Formula, Space group, experimental value, Theory, Average volume per atom [Å^3/atom]
orthorhombic K2MgCl3F, Immm, -, DFT-r2SCAN, 23.0
BaYAl, Cmcm, -, r2SCAN+rVV10, 37.6
AuSn6Se3S2, C2/m, -, r2SCAN+rVV10, 24.7
monoclinic Yb2CuOsO6, C2/m, -, DFT-r2SCAN, 11.9
CaCuAl3, I4mm, -, DFT-r2SCAN, 18.9
C20H12ClNO4S, P-1, -, r2SCAN+rVV10, 10.3
trigonal Ti4CNS2, P-3m1, -, DFT-r2SCAN, 12.3
tetragonal Cu3Ga3SiSe8, P-4, -, DFT-r2SCAN, 22.4
tetragonal WNi2Ru, P4/mmm, -, DFT-r2SCAN, 12.5
monoclinic Rb2NpBr4F2, C2/m, -, r2SCAN+U, 31.1
triclinic Rb2B2P2O9, P-1, -, DFT-r2SCAN, 13.0
VRe, Pm-3m, -, DFT-r2SCAN, 13.8
Zr5CoPt2, Pbam, -, DFT-r2SCAN, 19.8
C3H9Cl2CuNO2, P21/c, "volume 11.07 Å³/atom (273 K, diffraction)", r2SCAN+rVV10, 10.5
HfZr2, Cmcm, -, DFT-r2SCAN, 23.1
Ag2Se, Cmcm, "Ag2Se (P212121): volume 19.86 Å³/atom (290 K, diffraction)", DFT-r2SCAN, 19.2
trigonal Cs2GdTbTe4, P-3m1, -, r2SCAN+rVV10, 39.2
CsTlGeSeS2, C2/m, -, r2SCAN+rVV10, 30.9
orthorhombic Sn3Se2S, Immm, -, r2SCAN+rVV10, 25.9
orthorhombic ordered Sr3.5Ca0.5CoFe3O12, Amm2, -, r2SCAN+U, 11.3
Pd2CuAs, Fm-3m, -, DFT-r2SCAN, 14.4
monoclinic PdGeSe4, P2/m, -, r2SCAN+rVV10, 22.6
tetragonal Ba8AgAu5, I-4, -, DFT-r2SCAN, 37.2
tetragonal La2Ir3PdSn4, P-4m2, -, DFT-r2SCAN, 22.2
C6H11NO, C2/c, volume 8.73 Å³/atom (diffraction), r2SCAN+rVV10, 8.0
monoclinic KDyGe2O6, C2/c, -, DFT-r2SCAN, 14.4
orthorhombic Pt4AgZn8, Pmm2, -, DFT-r2SCAN, 14.9
CsAgMnCl4, P21/m, -, r2SCAN+U+rVV10, 28.0
tetragonal YMgPt2, P4/mmm, -, DFT-r2SCAN, 18.6
monoclinic NaTlCe2Te4, P2/m, -, r2SCAN+rVV10, 35.4
tetragonal HfFe2Pd9, P4/mmm, -, DFT-r2SCAN, 14.9
Ce3UO8, R-3m, -, r2SCAN+U, 13.6